Computed values

monoclinic CoNiCu4 in P2/m | HISS (remark: doubtful: the cell isn't fully relaxed) | V/N 12.1 Å³ per atom
cubic Zr2MoAu in Fm-3m, +3% equibiaxial strain in (001) | HSE06 | V/N 19.5 Å³ per atom
monoclinic In2Al2N3As in Pm, -1% equibiaxial strain in (001) | HSE06 | V/N 15.1 Å³ per atom
trigonal InGeO3 in P-31m | r2SCAN+rVV10 | V/N 14.6 Å³ per atom
monoclinic ScOBr in C2/m | MACE-MPA-0+D3(BJ) (machine-learned potential) | V/N 19.3 Å³ per atom; vs experimental value: ScOBr (Pmmn): volume 20.36 Å³/atom (293 K, diffraction)
tetragonal SrInAlSe4 in P4/nbm | PET-MAD-S 1.6 (machine-learned potential) | V/N 28.9 Å³ per atom
orthorhombic SrLuCuSe3 in Cmcm | PET-OMAD-S (machine-learned potential) | V/N 23.0 Å³ per atom
GeZr2O6 in Cm | SevenNet-l3i5 (machine-learned potential) | V/N 13.0 Å³ per atom
orthorhombic HgZnS2 in Pmn21 | r2SCAN-L | V/N 22.8 Å³ per atom
cubic Ti3Si in Pm-3n | HISS | V/N 15.4 Å³ per atom
orthorhombic Hf6W3PdAu2 in Cmmm | r2SCAN+D3(BJ) | V/N 18.3 Å³ per atom
tetragonal Hg2TeS in P-4m2 | PBEsol | V/N 29.9 Å³ per atom
orthorhombic TiTaGaAl in Pmmm | HISS | V/N 15.9 Å³ per atom
monoclinic Na2LaBiTe4 in P2/m | MS2 | V/N 33.1 Å³ per atom
orthorhombic Ca2Si3 in Immm | HSE06 | V/N 20.9 Å³ per atom
trigonal KSrRhF6 in P312 | r2SCAN | V/N 16.6 Å³ per atom